First-principles data

Formula & Symmetry & Case & Method & Remark & Result & measured \\
\hline
ordered Cs₀.₅Rb₀.₅PbCl₃ & No. 123 & - & PBE+D3(BJ) & doubtful: it includes the strain energy of another functional's geometry & energy of formation -1.72 eV per atom & - \\
Cd₃SSe₂ & No. 156 & - & GW (G₀W₀@LDA) & - & theoretical band gap 1.00 eV & - \\
CaZrCo₄Si₄ & No. 12 & -2.25% uniaxial strain along [010], other dimensions held & LDA & doubtful: the average over energy may be far from the value at the Fermi level itself, and can even change the other way & density of states within about 0.2 eV of the Fermi level 0.540 states/eV per atom & - \\
Heusler Cu₂NiSn & - & - & r2SCAN & - & lattice constant a 6.005 Å; density 9.338 g/cm³; mean distance to the nearest neighbour 2.600 Å & a = 5.966 Å \\
La₂FeAlO₆ & No. 123 & - & r2SCAN & doubtful: it includes the strain energy of another functional's geometry & energy of formation -3.19 eV per atom & - \\
BaFe₂P₂ & No. 139 & -3% biaxial strain in the (100) plane & PET-OMat-S (machine-learned potential) & - & volume 17.3 Å³ per atom & unstrained BaFe2P2 (I4/mmm): volume 18.35 Å³/atom (diffraction) \\
Ta₂W₃N₅ & No. 8 & -1.5% biaxial strain in the (010) plane & r2SCAN & - & lattice constant a 12.39 Å; lattice constant b 2.925 Å; lattice constant c 5.700 Å; density 15.91 g/cm³; mean distance to the nearest neighbour 2.171 Å; shortest distance from Ta to its first shell of neighbours 2.163 Å & - \\
iron & No. 225 & +4.5% biaxial strain in the (110) plane & PBEsol & doubtful & strain normal to the (110) plane -1.042 % & - \\
TiSi₂O₆ & No. 21 & +2% biaxial strain in the (001) plane & PBEsol & - & volume 16.0 Å³ per atom & - \\
Sb2SeTe2 & C2/m & - & PBE+D3(BJ) & - & volume 29.2 Å³ per atom & Sb2SeTe2 (R-3m): volume 30.32 Å³/atom (302 K, diffraction) \\
ordered Cd₀.₅Zn₀.₅O & No. 160 & at 8 GPa & PBE & doubtful: so small a gap may close between the k-points & theoretical band gap 0.04 eV & - \\
AuCrF₄ & No. 11 & - & PBE+U & - & energy of formation -2.07 eV per atom & - \\
CuIn₅O₈ & No. 216 & +1% uniaxial strain along [001] & MACE-MPA-0 (machine-learned potential) & - & energy relative to the unstrained cell 0.386 meV/atom; uniaxial stress, positive in tension 0.896 GPa & - \\
ScRuP & P-62m & -1% biaxial strain in the (0001) plane & PBE & - & volume 14.9 Å³ per atom & - \\
ordered AlAs₀.₂₅Sb₀.₇₅ & No. 8 & +1.5% biaxial strain in the (010) plane & PET-OMat-S (machine-learned potential) & - & energy relative to the unstrained cell 4.159 meV/atom; mean in-plane stress, positive in tension 1.572 GPa & - \\
Cu₂Pt & No. 155 & - & PBEsol & - & volume 12.9 Å³ per atom & - \\
Li4MnO4 & Cmcm & - & PBE+U & - & energy of formation -2.05 eV per atom & - \\
AuAlAsCl & No. 156 & - & PBE+rVV10L & - & density of states within about 0.2 eV of the Fermi level 0.405 states/eV per atom & - \\
Mg₂Sb₂O₇ & No. 12 & - & LAK & - & energy of formation -2.12 eV per atom & - \\
ordered W₀.₅Mo₀.₅SSe & No. 6 & - & PBE+D3(BJ) & without LO-TO splitting & top optical phonon 429 cm⁻¹ & - \\
BaAu₄P₂ & No. 166 & - & MACE-MPA-0 (machine-learned potential) & without LO-TO splitting & top optical phonon 171 cm⁻¹ & - \\
NiAs-type molybdenum mononitride & No. 194 & +0.5% biaxial strain in the (0001) plane & PBE & - & strain normal to the (0001) plane -0.285 % & - \\
SrMnBi2 & P4/nmm & - & PET-OMat-S (machine-learned potential) & - & energy of formation -0.26 eV per atom & - \\
ordered W₀.₅Mo₀.₅O₃ & No. 99 & - & PBE & - & lattice constant a 5.312 Å; lattice constant c 4.094 Å; density 5.402 g/cm³; mean distance to the nearest neighbour 1.812 Å & - \\